DFT results

| Formula | Space group | System | measured | Theory | Result |
|---|---|---|---|---|---|
| TmMnO3 | Pnma | - | ordered moment = 3.75 μB (for Mn, at 2 K, by neutron diffraction, on a powder) | r²SCAN | density of states within about 0.4 eV of the Fermi level 0.521 states/eV per atom; spin polarisation near the Fermi level -54.95 %; largest spin moment on one atom 3.554 μB |
| Zr10Si7 | P-31m | point defect Ga_Si (6-fold site), 1 in 21 | - | LDA | density of states within about 0.4 eV of the Fermi level 0.647 states/eV per atom |
| Fe9CoPt2 | P4/mmm | - | - | r²SCAN | density of states within about 0.4 eV of the Fermi level 0.519 states/eV per atom; spin polarisation near the Fermi level -51.32 %; largest spin moment on one atom 3.010 μB |
| LaYPd2 | P4/mmm | - | - | r2SCAN+rVV10 | density of states within about 0.4 eV of the Fermi level 0.734 states/eV per atom |